Crystal; Space group; Case; Theory; Remark; Result; measured
Sc2In2YN5; R3m; -; GGA-PBE; -; theoretical minimum vertical band gap 1.151 eV; -
berthierite (FeSb2S4); -; +2.4% (001) biaxial strain; GGA-PBEsol; -; "energy difference ΔE with respect to the unstrained lattice 8.187 meV per atom; average in-plane normal stress (+ tensile, − compressive) 2.720 GPa"; -
VMn3O8; R-3m; +1.5% uniaxial deformation along [11-20]; PBE+D3(BJ); doubtful: the average over energy may be far from the value at the Fermi level itself, and can even change the other way; spin polarisation in the vicinity of the Fermi level 38.90 %; -
AlN; P63/mmc; at 1.5 GPa; LDA (VWN); -; theoretical minimum vertical band gap 2.664 eV; AlN (F-43m): smallest direct gap 5.93 eV (film, spectroscopic ellipsometry)
IrPdGeSi; Pmn21; -; r²SCAN; doubtful: it includes the strain energy of another functional's geometry; formation energy -0.53 eV atom⁻¹; -
ordered W0.5Mo0.5Te2; P21/m; -2.4% uniaxial deformation along [010]; RPBE; -; average DOS within approximately ±0.4 eV of the Fermi level 0.306 states/eV per atom; -
HgZnSiSe2S2; P-4; -; MACE-MPA-0 (machine-learned potential); -; V/N 24.6 A^3/atom; -
C54 titanium disilicide; -; -1.5% uniaxial deformation along [001]; MACE-MPA-0 (machine-learned potential); -; "energy difference ΔE with respect to the unstrained lattice 3.375 meV per atom; longitudinal stress in uniaxial tension (+) or compression (−) -5.184 GPa"; -